First-principles data

Pd7V (No. 139) (+1% isotropic strain within the (110) plane) was studied in GGA-PBEsol, where its mean atomic volume equals 14.4 Å³ per atom.
Within GGA-PBEsol, CrH6Mg (No. 148) is found to have a mean atomic volume of 6.1 Å³ per atom.
In experiments on In2O3 (R-3c), the volume is 12.61 Å³/atom (diffraction). Within MACE-MPA-0 (machine-learned potential), rh-indium oxide is found to have a mean atomic volume of 13.2 Å³ per atom.
In experiments on unstrained SiC (P3m1), the volume is 10.33 Å³/atom (diffraction). Within r²SCAN+D3(BJ), 36H-silicon carbide (-1.5% isotropic strain within the (0001) plane) is found to have a mean atomic volume of 10.0 Å³ per atom.
Within BEEF-vdW, CaPbMo2O8 (I-4) is found to have a mean atomic volume of 14.8 Å³ per atom.
MoNi2Ru2Si6Ta (No. 8) (+2% [001] uniaxial strain) was studied in BEEF-vdW, where its mean atomic volume equals 15.2 Å³ per atom.
Within PET-OMat-S (machine-learned potential), CoWSb2 (P63/mmc) is found to have a mean atomic volume of 18.6 Å³ per atom.
In experiments on Co2B (I4/mcm) at ambient pressure, the volume is 8.85 Å³/atom (diffraction). dicobalt boride (Co2B) (No. 140) (at p = 7.5 GPa) was studied in MACE-MPA-0 (machine-learned potential), where its mean atomic volume equals 8.4 Å³ per atom.
AlCr8 (No. 12) was studied in GGA-PBEsol (remark: doubtful: it relaxed to a cell whose proportions differ from the given one's by over 8%), where its mean atomic volume equals 11.5 Å³ per atom.
ordered Mg0.375Hg0.625S (No. 160) (at p = 3 GPa) was studied in r²SCAN, where its mean atomic volume equals 23.6 Å³ per atom.
Within r²SCAN, Au2La3Sn4 (No. 12) is found to have a mean atomic volume of 28.2 Å³ per atom.
GaGeKO4 (No. 82) (I-4 ordering, 100% unlike pairs) was studied in r²SCAN, where its mean atomic volume equals 16.1 Å³ per atom.
Within vdW-DF2, Fe5Mn2Pt (No. 99) is found to have a mean atomic volume of 12.9 Å³ per atom.
Within PET-OMat-S (machine-learned potential), Sc6CuTeSe (P-62c) is found to have a mean atomic volume of 21.1 Å³ per atom.
Within r²SCAN, MoNi3Pt4 (No. 139) (at p = 4.5 GPa) is found to have a mean atomic volume of 13.3 Å³ per atom.
Within BEEF-vdW, Ag8Ni (No. 139) is found to have a mean atomic volume of 17.7 Å³ per atom.